{"formula": "wurtzite AlN", "sg": "P63mc", "case": "-0.75% uniaxial strain along [11-20]", "xc": "DFT-PBE", "cell volume per atom [Å³ per atom]": 10.7, "expt.": "unstrained AlN (P63mc): volume 10.43 Å³/atom (diffraction)"}
{"formula": "ordered Mg0.5Zn0.5SnO3", "sg": "R3, rhombohedral", "xc": "HSE06@PBE", "theoretical smallest valence-to-conduction band gap at the same k-point [eV]": 3.363}